Computed values

* trigonal MgZn2S2Se [P3m1, trigonal], ε_biax = -1.5% in the (0001) plane: vdW-DF-C09 calculated smallest direct gap 1.761 eV
* orthorhombic Y3BiO4Se2 [Amm2, orthorhombic], +1% (010) biaxial strain, out-of-plane dimension fixed: PBE0@PBE calculated smallest direct gap 3.669 eV
* Cd2ZnSe3 [I-4m2], +1% biaxial strain in the (001) plane: LDA calculated smallest direct gap 0.531 eV [experiment: unstrained Cd2ZnSe3 (alloy, P63mc): band gap 1.99 eV (295 K, photoluminescence)]
* hexagonal CaHgOS [P63mc, hexagonal], ε_biax = +1.6% in the (0001) plane: HSE06@PBE calculated smallest direct gap 1.796 eV
* BaSr2Sn3O9 [P4/mmm]: HSE06@PBE calculated smallest direct gap 3.579 eV
* monoclinic ordered W0.5Mo0.5SSe [Cm, monoclinic]: PBE0@PBE calculated smallest direct gap 2.615 eV [experiment: W0.5Mo0.5SSe (alloy, P63/mmc): optical gap 1.74 eV (nanostructure, UV-Vis absorbance)]
* monoclinic OsRu3As8 [C2/m, monoclinic]: HSEsol (remark: doubtful: the step to a band edge, which was taken from another method's bands, may not hold here) calculated smallest direct gap 1.588 eV
* orthorhombic GaB2P3 [Cmc21, orthorhombic], ε_biax = -1.2% in the (100) plane: HSE06@PBE calculated smallest direct gap 1.096 eV
* monoclinic TaSbO5 [Pm, monoclinic]: PBEsol calculated smallest direct gap 1.718 eV
* rhombohedral cesium hexafluorobismuthate [R-3, rhombohedral], strained +5.4% in shear between [1-100] and [0001]: PBE+D3(BJ) (remark: doubtful: the cell may not be fully relaxed) calculated smallest direct gap 3.006 eV
* orthorhombic BaSnTi2O6 [Imm2, orthorhombic]: RPBE calculated smallest direct gap 1.960 eV
* monoclinic ordered In0.5Al1.5O3 [Cm, monoclinic], ε_biax = +0.8% in the (010) plane: TPSS calculated smallest direct gap 3.555 eV
* GaAl3B2As6 [Cm], -1.5% biaxial strain in the (001) plane, other dimensions held: HSEsol calculated smallest direct gap 1.022 eV
* tetragonal MgTaNbO6 [P-421m, tetragonal], -1.6% [001] uniaxial strain: LAK calculated smallest direct gap 2.997 eV
* tetragonal ordered K0.5Na0.5MgAs [P4mm, tetragonal]: HSE03 calculated smallest direct gap 1.549 eV
* monoclinic SnPtS2Se2 [Pm, monoclinic], at 8 gigapascals: HSE06 calculated smallest direct gap 0.316 eV
* PbAl2HfO6 [R32], on the lattice of BaAl2HfO6: PBEsol calculated smallest direct gap 3.044 eV
* trigonal AuCu2I3 [P3m1, trigonal], +2.4% [11-20] uniaxial strain: PBE+D4 calculated smallest direct gap 0.457 eV
* TiSiC2 [Cm]: B3LYP+D3(BJ) calculated smallest direct gap 2.153 eV
* low quartz (silica): GW (G₀W₀@PBE) calculated smallest direct gap 9.066 eV [experiment: SiO2 (P42/mnm): optical gap 8.75 eV (single crystal, 290 K, optical absorption threshold)]
* trigonal ordered WSe0.5Te1.5 [P3m1, trigonal], ε_biax = -1.6% in the (0001) plane: HSE06@PBE calculated smallest direct gap 1.552 eV
* rhombohedral ordered Sn0.125Ge0.125Si0.75 [R3m, rhombohedral], +3.6% (0001) biaxial strain, out-of-plane dimension fixed: GFN1-xTB (tight binding) calculated smallest direct gap 0.261 eV
* In2Ga3Al3N8 [Pm], +2.25% shear strain between [001] and [010]: HSE06@PBE calculated smallest direct gap 2.093 eV
* germanium, at 3 gigapascals: HSE06 calculated smallest direct gap 0.605 eV